[r2SCAN meta-GGA] Ti6SnO (P63/m, no. 176): shear modulus = 76 GPa, modulus of elasticity in tension = 191 GPa
[r2SCAN+rVV10 with HSE06 band edges] AlInAs2(100) [zincblende (110)]/InP(110) heterojunction: valence band offset ΔEv (positive if lower in InP) = 0.256 eV, conduction band offset ΔEc (positive if lower in InP) = 0.272 eV
[r2SCAN meta-GGA] manganese monoboride (MnB) (I41/amd, no. 141): volume = 8 Å³/atom [expt.: MnB (Pnma): volume = 8.58 Å³/atom (diffraction)]
[r2SCAN+rVV10] Ba2ZnO3(001) with a BaSnO3(100) overlayer: work of separation per unit area = 2.41 J/m^2, shortest nearest-neighbour distance across the interface = 2.03 Å, interface dipole (ID) = 1.61 eV